DFT results

compound, symmetry, system, functional, result, experimental value
ordered W0.5Mo0.5Se2, -, "two-dimensional (2D) nanosheet, +1.2% uniaxial strain in its plane, at right angles to a shortest lattice vector", PBEsol, CBM depth below vacuum 3.76 eV, -
N8 Si5 Zr1, No. 6, -, GFN1-xTB (tight binding), "harmonic mean of the directional hole effective masses 2.100 mₑ; modulus of rigidity (Hill average) 52.41 GPa; VRH-averaged elastic modulus E 141.1 GPa; ν_H 0.346; speed of sound (longitudinal, polycrystalline) 8.107 km/s", -
Cd2 Hg1 S3, No. 156, +1% biaxial strain in the (0001) plane, r2SCAN, harmonic mean of the directional hole effective masses 0.184 mₑ, -
Ti, Fm-3m, +3% biaxial strain in the (110) plane, optB88-vdW, cell volume per atom 17.7 Å^3/atom, unstrained Ti (P63/mmc): volume 17.64 Å³/atom (diffraction)